Simulation summary

compound	space group	system	functional	remark	result	observed
Mn2Fe5	No. 166	-	MACE-MPA-0 (machine-learned potential)	-	modulus of rigidity (Hill average) 61.93 GPa; Hill Young's modulus EH 146.5 GPa; stiffness matrix element C11 216.1 GPa; stiffness matrix element C12 45.96 GPa; stiffness matrix element C13 -12.22 GPa; stiffness matrix element C33 221.3 GPa	-
KCu2Se2	I4/mmm	at 1.5 GPa	r²SCAN	-	near-Fermi-level density of states (DOS, window half-width ≈ 0.2 eV) 0.562 states/eV per atom	-
TaWC2	No. 123	ε_biax = +3.6% in the (100) plane	r²SCAN	doubtful	total energy per atom referenced to zero strain 54.42 meV per atom	-
ordered Sn0.125Si0.875	No. 156	ε_biax = +2% in the (0001) plane	optB88-vdW	-	calculated bandgap energy 0.00 eV	-
YAlO3	R32	-	optB88-vdW	doubtful	mh* (harmonic average over directions) 1.764 mₑ	-
Sn2ScTaO6	No. 123	-	GGA-PBEsol	doubtful	mh* (harmonic average over directions) 0.414 mₑ	-
Mn2PCl	No. 8	-	GGA-PBEsol	doubtful: it includes the strain energy of another functional's geometry	E_f -0.38 eV/atom	-
HfZr2CN2	No. 107	-	PW91	-	near-Fermi-level density of states (DOS, window half-width ≈ 0.2 eV) 0.265 states/eV per atom	-
ordered Hf0.5Ti0.5N	No. 12	-	MACE-MPA-0 (machine-learned potential)	-	modulus of rigidity (Hill average) 132.4 GPa; Hill Young's modulus EH 338.8 GPa; VRH Poisson's ratio 0.279; vL (polycrystal) 6.634 km/s; transverse sound velocity vt of the polycrystalline aggregate 3.672 km/s; θD from elastic constants 551.9 K	-
β-quartz silicon(IV) oxide	-	ε_biax = -1.2% in the (10-10) plane	GGA-PBEsol	-	volume per atom 13.9 Å^3/atom	unstrained SiO2 (P6222): volume 13.23 Å³/atom (diffraction)
palladium (Pd)	No. 225	-	GGA-PBEsol	-	stiffness matrix element C44 75.98 GPa; VRH Poisson's ratio 0.380; vL (polycrystal) 4.752 km/s; transverse sound velocity vt of the polycrystalline aggregate 2.090 km/s; θD from elastic constants 287.8 K	C44 71.73 GPa (cubic, single crystal, 300 K), Poisson's ratio 0.39 (296 K, annealed), longitudinal speed of sound 4.599 km/s (298 K, quasi-isotropic), transverse speed of sound 2.005 km/s (cubic, 0 K), Debye temperature 275 K (fcc, calorimetric, approximate)
ErGa3	No. 221	-	GGA-PBEsol	-	net magnetization 0.62 μB/atom	-
ordered MgS0.6Se0.4	No. 160	-	PET-MAD-S 1.6 (machine-learned potential)	without LO-TO splitting	maximum zone-center phonon frequency (no LO-TO splitting) 402 cm-1	-
cubic PbTiO3	Pm-3m	-	GGA-PBEsol	-	K0 190 GPa	PbTiO3 (tetragonal perovskite, P4mm): bulk modulus 88 GPa (single crystal, Brillouin light scattering)
WMo5	No. 123	uniaxial strain ε = -2.4% along [001]	EAM (force field)	-	volume per atom 15.5 Å^3/atom	-
IrCo5	No. 65	-3% axial strain along [100] at fixed cross-section	GGA-PBEsol	-	average nearest-neighbour interatomic distance 2.420 Å; minimum distance from Co to its nearest neighbors 2.387 Å; maximum distance from Co to its first-shell neighbors 2.530 Å	-
beta-NiZn	No. 221	-	PET-OMat-S (machine-learned potential)	-	volume per atom 12.0 Å^3/atom	volume 12.30 Å³/atom (diffraction)
YLiOSe	P3m1	-	GGA-PBE	-	E_f -2.18 eV/atom	-
HfSiCSn	No. 156	in the unit cell of GeSiCSn	rSCAN	-	near-Fermi-level density of states (DOS, window half-width ≈ 0.2 eV) 0.152 states/eV per atom; average electron speed at the Fermi level 6.043 10⁵ m/s	-
carborundum (SiC)	No. 8	-	GGA-PBEsol	-	volume per atom 10.9 Å^3/atom	SiC (R3m): volume 10.33 Å³/atom (diffraction)
CaFe2HfO6	No. 155	under 3 GPa	GGA-PBE	-	near-Fermi-level density of states (DOS, window half-width ≈ 0.2 eV) 0.456 states/eV per atom; near-EF spin polarization -74.43 %; highest spin moment of any atom 2.555 μB	-
Sn2Pt2S7Se	P3m1	-2.25% biaxial strain in the (0001) plane	PBE+D3(BJ)	-	mh* (harmonic average over directions) 0.540 mₑ; total energy per atom referenced to zero strain 11.96 meV per atom; average in-plane stress (tensile positive) -4.227 GPa	-
Fe2CoPd3Ni2	No. 38	-	LAK	-	net magnetization 1.36 μB/atom	-
CoPd3Ni2	Amm2	-	EAM (force field)	without LO-TO splitting	maximum zone-center phonon frequency (no LO-TO splitting) 242 cm-1	-